Calculated properties

L12 SnPt3, at 4 GPa by DFT-r2SCAN → density of states within about 0.2 eV of the Fermi level 0.278 states/eV per atom, mean Fermi velocity 3.313 10⁵ m/s, melting point 1487 K [observed: SnPt3 (Pm-3m) at ambient pressure: melting point = 1675 K (polycrystal, differential thermal analysis)]
rock-salt InN (space group Fm-3m) by PBE+D3(BJ) → density of states within about 0.2 eV of the Fermi level 0.011 states/eV per atom
rhombohedral SnSi9 (space group R3m, No. 160), +0.75% shear strain between [11-20] and [0001] by GFN1-xTB (tight binding) → energy relative to the unstrained cell 0.136 meV/atom, shear stress 0.253 GPa
SnCdSeTe (space group R3m) by r2SCAN+rVV10+SOC (remark: doubtful: it includes the strain energy of another functional's geometry) → energy of formation -0.40 eV per atom
tetragonal Al2LuLaO6 (space group I-42m, No. 121), -0.75% biaxial strain in the (001) plane by PET-OMat-S (machine-learned potential) → volume 10.5 Å³ per atom
La2ScAlO6 (space group P4/mmm) by DFT-PBEsol → energy of formation -3.41 eV per atom
AlB2-type TaB2 (space group P6/mmm, No. 191), -0.75% biaxial strain in the (0001) plane by DFT-PBEsol → volume 9.0 Å³ per atom [observed: unstrained TaB2 (P6/mmm): volume = 8.93 Å³/atom (diffraction)]
triclinic SbPF10 (space group P-1, No. 2), on the lattice of BiPF10 by PBE+D3 → calculated smallest direct gap 4.045 eV
TiNiGeSi (space group Pm) by DFT-PBEsol → volume 13.9 Å³ per atom
monoclinic CSi11 (space group Cm, No. 8) by DFT-PBE → energy of formation 0.11 eV per atom
monoclinic NbTaO5 (space group Pm, No. 6) by PET-OMAD-S (machine-learned potential) → volume 13.8 Å³ per atom
monoclinic Fe2BiSbO6 (space group Cm, No. 8), -2% biaxial strain in the (100) plane by PW91 → net moment 0.98 μB per atom
rhombohedral GaInO3 (space group R3c, No. 161) by RPBE → calculated smallest direct gap 1.652 eV [observed: GaInO3 (β-Ga2O3 type, C2/m): band gap = 3.3 eV (approximate)]
marcasite FeS2 (space group Pnnm, No. 58), +1.6% uniaxial strain along [001], other dimensions held by DFT-PBE → energy relative to the unstrained cell 2.997 meV/atom, uniaxial stress, positive in tension 4.616 GPa
orthorhombic Hf2LaKO6 (space group Amm2, No. 38) by MACE-MPA-0 (machine-learned potential) → energy of formation -3.45 eV per atom
orthorhombic Al5Ti3 (space group Pmmm, No. 47), -2% uniaxial strain along [100] by DFT (LDA) → density of states within about 0.2 eV of the Fermi level 0.562 states/eV per atom
tetragonal PtNi (space group P4/mmm, No. 123), on the lattice of NiFe by revPBE → density of states within about 0.2 eV of the Fermi level 1.477 states/eV per atom, mean Fermi velocity 3.632 10⁵ m/s, largest spin moment on one atom 0.000 μB [observed: unstrained Ni0.5Pt0.5 (alloy, Fm-3m): ordered moment = 0.28 μB (for Ni, magnetic diffuse neutron scattering)]
hexagonal Ni4FeLa (space group P-6m2, No. 187), +2.4% biaxial strain in the (11-20) plane, other dimensions held by DFT-PBEsol → density of states within about 0.2 eV of the Fermi level 1.048 states/eV per atom, spin polarisation near the Fermi level -60.68 %, largest spin moment on one atom 2.602 μB, mean in-plane stress, positive in tension 7.444 GPa [observed: unstrained Ni4FeLa (alloy, P6/mmm): ordered moment = 2.11 μB (for Fe, 20 K, neutron powder diffraction)]
Rb2BiPb3 (space group R-3m), on the lattice of K2BiPb3 by DFT-r2SCAN (remark: doubtful) → density of states within about 0.2 eV of the Fermi level 0.483 states/eV per atom
hexagonal RuNb2C (space group P63/mmc, No. 194) by DFT-PBEsol → calculated band gap 0.00 eV
monoclinic InGa2As2Sb (space group Cm, No. 8) by PET-OMat-S (machine-learned potential) → shear modulus (Hill average) 29.49 GPa, Young's modulus (Hill average) 73.89 GPa
beta-SnS by DFT-PBEsol → energy of formation -0.50 eV per atom [observed: SnS (Pnma): formation enthalpy = -0.518 eV/atom (298 K)]
monoclinic YGaIn4N6 (space group Cm, No. 8) by GFN1-xTB (tight binding) → volume 13.5 Å³ per atom
alpha-GaN, at 3 GPa by PBE0@PBE → calculated band gap 3.72 eV [observed: GaN (wurtzite, P63mc) at ambient pressure: band gap = 3.4 eV (at Γ)]